DFT results

Compound; Space group; Case; Method; Remark; Result; measured
Bi2Ti2O7; P31; (01-11) surface; DFT-r2SCAN; -; surface energy per unit area 0.81 J m⁻²; -
Ba4Pd2Ge; I-42d; -; DFT-r2SCAN; -; compression modulus 26 GPa; -
MgGa2SiAs4; Pmn21; -; r2SCAN+rVV10; -; "theoretical density 4.45 g/cm^3; energy relative to the most stable decomposition products 17 meV per atom; E_coh 3.53 eV per atom"; -
Nb2N3; #62; -; DFT-r2SCAN; -; compression modulus 327 GPa; bulk modulus = 300 GPa (compression in a diamond anvil cell)
AlSiCN; #160; temperature: 300, grain: 20; DFT-r2SCAN; -; "lattice thermal conductivity along the most conductive direction at 300 K (BTE, r2SCAN) 278.25 W m⁻¹ K⁻¹; direction-averaged phonon thermal conductivity of the isotopically pure crystal at 300 K from the Boltzmann transport equation with r2SCAN 268.93 W m⁻¹ K⁻¹; four-phonon scattering fraction for heat-carrying modes at 300 K from the Boltzmann transport equation with r2SCAN 1.4 %; r2SCAN BTE mean free path Λ50 at 50% thermal conductivity accumulation at 300 K 232.1 nm; lattice thermal conductivity along the a axis at 300 K from the Boltzmann transport equation with r2SCAN 278.25 W m⁻¹ K⁻¹; r2SCAN lattice thermal conductivity κL in the b direction at 300 K from the phonon Boltzmann equation 278.25 W m⁻¹ K⁻¹"; -
Bi2CO3F4; #40; -; DFT-HSE06; -; calculated smallest direct gap 5.62 eV; -
Bi2Pb2O7; #46; -; DFT-r2SCAN; -; "theoretical density 9.06 g/cm^3; energy relative to the most stable decomposition products 65 meV per atom; E_coh 3.80 eV per atom"; -
Mg2NiBeGe2; P-4m2; (111) surface, no spin; DFT-r2SCAN; -; vacuum work function 4.28 eV; -
L12 Ni3Ge; -; spin-orbit: if heavy; DFT-r2SCAN; -; r2SCAN square-wire resistivity ρ (w = 8 nm, T = 300 K, any SOC correction included) 66.5 μΩ-cm; -
calcite-type gallium borate(10-14) slab; -; -; r2SCAN+rVV10; -; VBM depth below vacuum 7.79 eV; -
Cu2PbO2; #15; temperature: 300; Boltzmann equation in r2SCAN+U; -; "directionally averaged κL at 300 K (BTE, r2SCAN+U) 2.85 W m⁻¹ K⁻¹; lattice thermal conductivity along the least conductive direction at 300 K (BTE, r2SCAN+U) 2.54 W m⁻¹ K⁻¹; ratio of maximum to minimum directional lattice thermal conductivity at 300 K from the Boltzmann transport equation with r2SCAN+U 1.33; average frequency-normalised phonon broadening at 300 K at the r2SCAN+U level 2.2 %; proportion of κ_lat carried by intermode tunnelling at 300 K calculated with r2SCAN+U 6 %"; -
CaV4O11; Cmcm; -; DD-r2SCANH; -; calculated Eg 4.89 eV; -
pyrite-type stannic oxide; -; -; TASK; -; calculated Eg 2.40 eV; SnO2 (P42/mnm): band gap = 3.5 eV (n-type electrode)
MgSc3C(111) slab; #221; -; DFT-r2SCAN; -; surface energy per unit area 1.63 J m⁻²; -
Mg4Si6O6N6Te(111) slab; #215; -; DFT-r2SCAN; perhaps lowered by a distortion; surface energy per unit area 1.45 J m⁻²; -
PtCdBi; F-43m; -; r2SCAN+rVV10; -; compression modulus 102 GPa; -
BeCd3Se4; #215; -; TASK; -; calculated smallest vertical gap minus fundamental gap at the TASK level 0.00 eV; -
TiAl9Cu5S20; #12; -; DFT-r2SCAN; -; "width of the hyperbolic energy window 0.00 eV; metric chroma (C*) 7; L* 41; CIE a* 3; b* -7; plasma energy (minimum over polarisation directions) 1.66 eV"; -
Al5ZrHfSi; #25; -; DFT-r2SCAN; -; "modulus of rigidity 101 GPa; modulus of elasticity in tension 235 GPa"; -
Nb2MoO8; Cmm2; -; r2SCAN+rVV10; -; "modulus of rigidity 94 GPa; modulus of elasticity in tension 238 GPa"; -
Cd4SiAs4(210) slab; #114; -; r2SCAN+rVV10; perhaps lowered by a distortion; surface energy per unit area 0.49 J m⁻²; -
Hf3GeO8; #121; -; DFT-r2SCAN; -; εs 22.2; -
Pt5Hf4SnS20; C2/m; gap: G0W0, wavelength: 1310, thickness: 500; r2SCAN+rVV10 with independent particles and G0W0's gap, at 1310 nm; -; "real part of the refractive index at 1310 nm (provided the direct gap exceeds the photon energy) 3.06; Δn at 1310 nm (for hν < direct Eg) 0.531"; -
TaTi5Hf5CoCa4O28; #1; -; r2SCAN+rVV10; -; "theoretical density 6.57 g/cm^3; energy relative to the most stable decomposition products 22 meV per atom; E_coh 7.10 eV per atom"; -